Calculated properties

compound & space group & case & method & remark & result & experimental value \\
\hline
Lu2Se3 & R-3, No. 148 & cell parameters taken from Sc2Se3 & PBEsol & - & hole eff. mass (directional harmonic avg.) 0.277 mₑ & - \\
BaLaMn2S5 & P4/mmm, No. 123 & - & MACE-MPA-0 (machine-learned potential) & - & second-order elastic constant C44 10.44 GPa; polycrystalline Poisson's ratio ν (Hill average) 0.354; vL (polycrystal) 4.332 km s⁻¹; transverse sound velocity vt of the polycrystalline aggregate 2.060 km s⁻¹; Debye temperature derived from elastic moduli 242.3 K & - \\
Sr2Pt3AuGa4 & P-4m2 & +1% biaxial strain in the (001) plane & r²SCAN & - & computed band gap 0.00 eV & - \\
hexagonal Mn3Sn & - & - & r²SCAN+rVV10 & - & mean density of states in a window of roughly ±0.2 eV centred on EF 0.771 states/eV per atom; spin polarization near EF -51.24 %; maximum local spin moment 3.779 μB & ordered moment 3 μB (hexagonal, AB-stacked breathing kagome, for Mn, neutron diffraction) \\
AuRhO2 & R-3m, No. 166 & [1-100], [0001] shear strain component = +1.8% & r²SCAN & doubtful & conduction-band effective mass 0.54 mₑ & - \\
SiO2 & P1, No. 1 & - & GLLB-SC & doubtful & hole eff. mass (directional harmonic avg.) 5.095 mₑ & - \\
Mg2Ni2Si3 & C2/m, No. 12 & uniaxial [100] strain of +2% & PBEsol & - & computed band gap 0.00 eV & - \\
Ta2MoFe & Fm-3m, No. 225 & - & rSCAN & - & cell volume per atom 15.3 Å^3/atom & - \\